tetragonal WSe3 in P-42_1m by PET-MAD-S 1.6 (machine-learned potential) (remark: doubtful) => mean atomic volume 38.7 Å³ per atom
monoclinic CSi2 in C2/m, -1.6% biaxial strain in the (100) plane by GGA-PBE => mean atomic volume 13.1 Å³ per atom
tetragonal In2AlPAs2 in I-4m2 by LDA => mean atomic volume 24.8 Å³ per atom
tetragonal Sr2TiSnO6 in P4/mmm by GGA-PBEsol => mean atomic volume 12.6 Å³ per atom
hexagonal SrScCu10 in P6/mmm, at 4 GPa by GGA-PBE => mean atomic volume 14.6 Å³ per atom
h-TiAl2, +1.5% uniaxial strain along [001] by MEAM (force field) => mean atomic volume 16.5 Å³ per atom; vs expt.: unstrained TiAl2 (Cmmm): volume = 16.09 Å³/atom (diffraction)
cubic Ta2ReRu in Fm-3m by MS2 => mean atomic volume 15.7 Å³ per atom
trigonal Al3P2As in P3m1 by GGA-PBE => mean atomic volume 21.7 Å³ per atom
MoReS2Te2 in P3m1 by PBE+D3(BJ) => mean atomic volume 20.0 Å³ per atom
trigonal V2Ti2S7Se in P3m1 by PBE+D3(BJ) => mean atomic volume 17.4 Å³ per atom
ReO3-type WO3, -1% biaxial strain in the (110) plane by LDA => mean atomic volume 13.2 Å³ per atom; vs expt.: unstrained WO3 (P21/c): volume = 13.24 Å³/atom (diffraction)
tetragonal Mg4CuO5 in I4/m by r²SCAN => mean atomic volume 9.3 Å³ per atom
cubic Sn3AlN in Pm-3m by GGA-PBEsol => mean atomic volume 20.7 Å³ per atom
monoclinic SiO2 in Cc, at 2 GPa by MACE-MPA-0 (machine-learned potential) => mean atomic volume 14.6 Å³ per atom; vs expt.: SiO2 (Cc) at ambient pressure: volume = 14.65 Å³/atom (diffraction)
orthorhombic TiO2 in Pnma by GGA-PBE => mean atomic volume 17.0 Å³ per atom; vs expt.: TiO2 (P42/mnm): volume = 10.41 Å³/atom (diffraction)
cubic In2Os2O7 in Fd-3m by SevenNet-0 (machine-learned potential) => mean atomic volume 11.9 Å³ per atom